Calculations on cubic TiIrMgAl (space group F4̄3m) with evGW@r2SCAN yield a computed smallest direct gap of 1.674 eV.
With HSE03+SOC, we obtain for monoclinic Sr₂Lu₂Cu₂Se₃S₃ (space group Cm) (+3% uniaxial deformation along [010]) a computed smallest direct gap of 2.144 eV.
With r2SCAN+D3(BJ), we obtain for trigonal In₂Ga₂STe₃ (space group P3m1) (-1.5% equibiaxial strain in (0001)) a computed smallest direct gap of 0.868 eV.
With TASK, we obtain for Al2PSb (space group R3m) a computed smallest direct gap of 1.736 eV.
With HSE06, we obtain for monoclinic SrAsH (space group P2₁/m) (biaxially strained by +1.6% in the (010) plane, cell otherwise fixed) a computed smallest direct gap of 1.447 eV, an energy relative to the unstrained cell of 2.804 meV/atom and a mean in-plane stress, positive in tension of 1.210 GPa.
With LDA, we obtain for NiAs-type magnesium telluride a computed smallest direct gap of 1.956 eV. Measurements on MgTe (F-43m) find a band gap of 3.6 eV.
Calculations on Al2CO (space group P-4m2) with rSCAN yield a computed smallest direct gap of 1.787 eV.
With vdW-DF2, we obtain for rhombohedral CdZnSe₂ (space group R3m) (-1% equibiaxial strain in (0001)) a computed smallest direct gap of 0.264 eV. When unstrained CdZnSe2 (alloy, F-43m) is measured, the band gap is 2.1 eV (experimental value quoted from Adachi's 2009 compilation).